First-principles data

Ti<sub>5</sub>Cu in Cmmm, orthorhombic by PET-MAD-S 1.6 (machine-learned potential) → min. optical phonon freq. at Γ (imag. as negative) 121.3 cm⁻¹
MnSb<sub>2</sub> in I4/mcm, tetragonal by LDA (VWN) → density of states N(E) averaged over approximately E<sub>F</sub> ± 0.2 eV 0.562 states/eV per atom, largest single-site spin moment (m<sub>max</sub>) 3.208 μ_B; vs measured: MnSb2 (Pnnm): ordered moment = 2.7 μB (for Mn, 4 K, powder neutron diffraction)
VTa4NbC6 in P-3m1 by r2SCAN+D3(BJ)-ATM → density of states N(E) averaged over approximately E<sub>F</sub> ± 0.4 eV 0.353 states/eV per atom
Pd<sub>2</sub>Tl<sub>3</sub> in P-3m1, trigonal, biaxial ε<sub>∥</sub> = -2.4%, (10-10) plane by DFT-r2SCAN (remark: without LO-TO splitting) → highest Γ-point phonon frequency 167 cm⁻¹
Ca2RhCuGa in Imm2 by DFT-PBEsol → density of states N(E) averaged over approximately E<sub>F</sub> ± 0.2 eV 0.508 states/eV per atom, Hill shear modulus 30.27 GPa, VRH Young's modulus 79.06 GPa, Poisson's ratio (Hill) 0.306, aggregate compressional wave velocity V<sub>P</sub> 4.539 km/s, v<sub>t</sub> (polycrystal) 2.401 km/s
BaPb<sub>2</sub>F<sub>6</sub> in Immm, orthorhombic by RPA@r2SCAN → enthalpy of formation -3.00 eV per atom
ScTiPtGa in P4mm, tetragonal by DFT-r2SCAN → average volume per atom 16.6 A^3/atom
CaHe<sub>2</sub>SnF<sub>6</sub> in Fm-3m, cubic by DD-RSH-CAM → calculated min. direct gap 13.88 eV
LiMgZn<sub>3</sub>Al in R3m, rhombohedral by vdW-DF (remark: doubtful: it includes the strain energy of another functional's geometry) → energy relative to the composition-weighted average of Mg<sub>2</sub>Zn<sub>3</sub>Al and Li<sub>2</sub>Zn<sub>3</sub>Al in their R-3m forms -18.25 meV/atom
MgHfAu2Si2 in P-6m2 by r2SCAN-L → density of states N(E) averaged over approximately E<sub>F</sub> ± 0.2 eV 0.243 states/eV per atom
In<sub>2</sub>BiSbS<sub>4</sub> in P2/m, monoclinic by PET-OMAD-S (machine-learned potential) → bulk modulus 50 GPa
Ag<sub>4</sub>BC in P4/mmm, tetragonal by vdW-DF-cx → enthalpy of formation 1.10 eV per atom